{"compound": "Ga₄P₃As", "space_group": "Amm2", "method": "PBEsol", "remark": "without LO-TO splitting", "top optical phonon [cm⁻¹]": 356}
{"compound": "CaAuAs", "space_group": "P63/mmc", "system": "+1% biaxial strain in the (10-10) plane", "method": "PBEsol", "remark": "without LO-TO splitting", "top optical phonon [cm⁻¹]": 209}
{"compound": "AlBiO₃", "space_group": "R3̄", "system": "-1.2% isotropic strain within the (0001) plane", "method": "MACE-MPA-0+D3(BJ) (machine-learned potential)", "remark": "without LO-TO splitting", "top optical phonon [cm⁻¹]": 670}
{"compound": "GeSi₂", "space_group": "P3m1", "system": "-1% [0001] uniaxial strain", "method": "PBEsol", "remark": "without LO-TO splitting", "top optical phonon [cm⁻¹]": 486}
{"compound": "Al₂ZnSnO₆", "space_group": "P6̄m2", "method": "rigid-ion Morse (force field)", "remark": "without LO-TO splitting", "top optical phonon [cm⁻¹]": 819}
{"compound": "rock-salt BaS", "space_group": "Fm-3m", "method": "PBE", "remark": "without LO-TO splitting", "top optical phonon [cm⁻¹]": 138, "observed": "highest zone-centre phonon = 150 cm⁻¹ (infrared reflection TO mode)"}
{"compound": "Al₄TeSeS₂", "space_group": "P3m1", "method": "PBE+D3(BJ)", "remark": "without LO-TO splitting", "top optical phonon [cm⁻¹]": 467}
{"compound": "ScNbH₂", "space_group": "Pmmm", "system": "+3.6% biaxial strain in (100), no Poisson relaxation", "method": "PBE", "remark": "without LO-TO splitting", "top optical phonon [cm⁻¹]": 1300}
{"compound": "zirconium monocarbide (ZrC)", "space_group": "P6₃/mmc", "system": "under an applied pressure of 15 GPa", "method": "r2SCAN", "remark": "without LO-TO splitting", "top optical phonon [cm⁻¹]": 669}
{"compound": "Ti₂CdSi", "space_group": "Pmmm", "method": "PBEsol", "remark": "without LO-TO splitting", "top optical phonon [cm⁻¹]": 314}
{"compound": "4H-SiC", "space_group": "P63mc", "system": "-2% uniaxial strain along [11-20]", "method": "Tersoff (force field)", "remark": "without LO-TO splitting", "top optical phonon [cm⁻¹]": 1006, "observed": "unstrained SiC (3C (zinc blende), F-43m): highest zone-centre phonon = 797.5 cm⁻¹ (292 K, FTIR reflectance)"}
{"compound": "Mg₂CdZnO₄", "space_group": "P4/mmm", "system": "+1% isotropic strain within the (110) plane", "method": "PBEsol", "remark": "without LO-TO splitting", "top optical phonon [cm⁻¹]": 551}